DFT results

Within r2SCAN, tetragonal Ta$_{3}$Mo$_{4}$ in I4/mmm, no. 139 is found to have an average volume per atom of 16.5 Å^3/atom.

orthorhombic VNbO$_{4}$ in Pbcn, no. 60 was studied in PBEsol, where its average volume per atom equals 10.6 Å^3/atom.

Within r2SCAN, A15 Ta$_{3}$Si in Pm$\bar{3}$n, no. 223 is found to have an average volume per atom of 16.6 Å^3/atom.

orthorhombic Ti$_{2}$W$_{2}$Co$_{2}$NiPt in Cmmm, no. 65 was studied in PBEsol, where its average volume per atom equals 13.2 Å^3/atom.

Within PET-OMat-S (machine-learned potential), Ni₂DyGe₂ in I4/mmm is found to have an average volume per atom of 16.1 Å^3/atom.

Within PET-OMAD-S (machine-learned potential), tetragonal ordered LaYAl$_{0.5}$Ga$_{1.5}$ in P$\bar{4}$m2, no. 115 is found to have an average volume per atom of 23.9 Å^3/atom.

Within r2SCAN, W3P2N in R32 is found to have an average volume per atom of 13.1 Å^3/atom.

monoclinic Cu$_{3}$AgCd$_{2}$Si$_{2}$Te$_{8}$ in C2, no. 5 was studied in HSE06, where its average volume per atom equals 29.1 Å^3/atom.

Within r2SCAN, Fe13Co2Ir in P4/mmm is found to have an average volume per atom of 11.8 Å^3/atom.

Within r2SCAN, cubic Ta$_{2}$MnFe in Fm$\bar{3}$m, no. 225 is found to have an average volume per atom of 14.2 Å^3/atom.

tetragonal Pb$_{2}$TiSnO$_{6}$ in I4mm, no. 107 was studied in PBEsol, where its average volume per atom equals 12.9 Å^3/atom.

Ta4CrRh in P2/m was studied in PBEsol, where its average volume per atom equals 15.9 Å^3/atom.

Within SOGGA, orthorhombic V$_{3}$NiPt in Cmcm, no. 63 is found to have an average volume per atom of 12.7 Å^3/atom.

Cd2SSe in I-42d was studied in vdW-DF3-opt2, where its average volume per atom equals 27.2 Å^3/atom.

Within PBEsol, Sr4BiSbO in Cmcm is found to have an average volume per atom of 30.3 Å^3/atom.

monoclinic ordered In$_{0.5}$Ga$_{2.5}$S$_{4}$ in P2/m, no. 10 was studied in rev-vdW-DF2, where its average volume per atom equals 19.3 Å^3/atom.

Within PBEsol, orthorhombic ordered Zr$_{0.5}$Ti$_{0.5}$Si$_{0.25}$Ge$_{0.75}$Te in Fmm2, no. 42 is found to have an average volume per atom of 19.8 Å^3/atom.

Within r2SCAN+D4, Zn2GaNO2 in Cmc21 is found to have an average volume per atom of 11.6 Å^3/atom.

Within r2SCAN, cubic Rb$_{6}$TeSF$_{2}$ in Fm$\bar{3}$m, no. 225 is found to have an average volume per atom of 31.9 Å^3/atom.

Within PET-OMAD-S (machine-learned potential), monoclinic Hg$_{2}$V$_{2}$O$_{7}$ in C2/m, no. 12 is found to have an average volume per atom of 14.5 Å^3/atom. As measured, Hg2V2O7 (Pnma) has a volume of 12.73 Å³/atom (diffraction).

Within PET-OMat-S+D3(BJ) (machine-learned potential), monoclinic Bi$_{2}$In$_{2}$Sb$_{2}$Se$_{9}$ in C2/m, no. 12 is found to have an average volume per atom of 26.6 Å^3/atom.

CsYCdBr6 in P312 was studied in HSE06, where its average volume per atom equals 41.6 Å^3/atom.

Within r2SCAN, Pb3SnTe2Se2 in C2/m is found to have an average volume per atom of 31.5 Å^3/atom.

Within r2SCAN, orthorhombic Al$_{2}$SiO$_{5}$ in Cmcm, no. 63 is found to have an average volume per atom of 9.2 Å^3/atom. Measurements on Al2SiO5 (P-1) find a volume of 9.19 Å³/atom (diffraction).

Within MACE-MPA-0 (machine-learned potential), monoclinic Al$_{6}$PAs$_{2}$Sb$_{3}$ in Cm, no. 8 is found to have an average volume per atom of 25.7 Å^3/atom.

CrFe4Rh in F-43m was studied in r2SCAN, where its average volume per atom equals 13.0 Å^3/atom.

rhombohedral Ti$_{3}$V$_{3}$Pt$_{2}$ in R32, no. 155 was studied in vdW-DF-cx, where its average volume per atom equals 14.5 Å^3/atom.

monoclinic Sc$_{10}$Sb$_{5}$As$_{3}$Se$_{2}$ in Pm, no. 6 was studied in r2SCAN, where its average volume per atom equals 23.0 Å^3/atom.

MgGe2O5 in C2/c was studied in r2SCAN, where its average volume per atom equals 11.2 Å^3/atom.

Within PBEsol, monoclinic Ga$_{3}$PAs$_{2}$ in Pm, no. 6 is found to have an average volume per atom of 21.8 Å^3/atom.

BaSeP2O8 in C2/m was studied in SevenNet-0 (machine-learned potential), where its average volume per atom equals 14.4 Å^3/atom.

Within r2SCAN, orthorhombic In$_{3}$AsSSe$_{2}$ in Pmn2$_{1}$, no. 31 is found to have an average volume per atom of 29.3 Å^3/atom.